First-principles data

Q: What does r2SCAN+rVV10 give for trigonal Cl6HfIn2 (P-3m1, #164)?
A: The V/N is 26.7 Å^3/atom.

Task: estimate the r2SCAN+D3(BJ) result for triclinic C20H16Br2 (P-1, #2) (at p = 3 GPa).
Answer: V/N 8.8 Å^3/atom
In experiments on C20H16Br2 (P-1) at ambient pressure, the volume is 10.60 Å³/atom (133 K, diffraction).

Task: estimate the LDA result for 1T-HfSe2 (+3% axial strain along [0001] at fixed cross-section) (remark: doubtful: the gap is so narrow that the bands may be crossed or inverted).
Answer: calculated E_g (direct) 1.208 eV
Measurements on unstrained HfSe2 (1T, P-3m1) find a smallest direct gap of 2.02 eV (reflectivity).

Task: estimate the GGA-PBEsol result for monoclinic Bi4CrTe7 (C2/m, #12) (+1.6% biaxial strain parallel to (010)).
Answer: density of electronic states g(E) within roughly 0.4 eV on either side of the Fermi level 0.280 states/eV per atom, spin polarization near E_F 48.84 %, largest local magnetic moment (spin contribution) 3.534 μB, energy difference ΔE with respect to the unstrained lattice 2.927 meV/atom and average in-plane stress (σ_xx + σ_yy)/2 (tensile > 0) 0.914 GPa

Task: estimate the GGA-PBEsol result for CaTe2O5 (C2/c).
Answer: hole effective mass m_h* harmonically averaged over directions 2.182 m₀

Task: estimate the PET-MAD-S 1.6 (machine-learned potential) result for triclinic BaRb2S4Zn2 (P-1, #2) (P-1 atomic arrangement with 50% mixed pairs).
Answer: V/N 28.2 Å^3/atom

Q: What does MACE-MPA-0 (machine-learned potential) give for hexagonal C2CuGaMn4 (P-6m2, #187)?
A: The C44 is 72.20 GPa, the isotropic Poisson ratio (VRH) is 0.246, the polycrystalline longitudinal sound velocity is 5.644 km s⁻¹, the S-wave velocity of the polycrystalline material is 3.274 km s⁻¹ and the elastic Debye temperature θ_D is 487.3 K.

Q: What does HSE give for chalcopyrite AgGaS2 (I-42d) (+1.2% biaxial strain in the (100) plane)?
A: The onset of the high-absorption region (α ≥ 10/μm) is 3.533 eV, the optical reflectivity at a wavelength of 589 nm is 19.63 %, the real refractive index (589 nm) is 2.591, the extinction coefficient at 589 nm is 0.001, the real refractive index (193 nm) is 2.473 and the extinction coefficient at 193 nm is 1.416.
In experiments on unstrained AgGaS2 (chalcopyrite, I-42d), the refractive index is 2.4.